Simulation summary

[PET-OMat-S (machine-learned potential)] Zn2SSe [P3m1], [0001] axis strained uniaxially by -0.75%: volume per atom = 21.8 Å3/atom
[DFT-LDA] Li2ScTa [Pmm2], +1.5% uniaxial strain along [100]: volume per atom = 17.9 Å3/atom
[PET-MAD-S 1.6+D3(BJ) (machine-learned potential)] calcium zinc phosphide (CaZn2P2) [P-3m1]: volume per atom = 18.6 Å3/atom; vs measured: volume = 19.31 Å³/atom (diffraction)
[non-SCC DFTB (tight binding)] high quartz (silica): volume per atom = 13.0 Å3/atom; vs measured: volume = 13.23 Å³/atom (diffraction)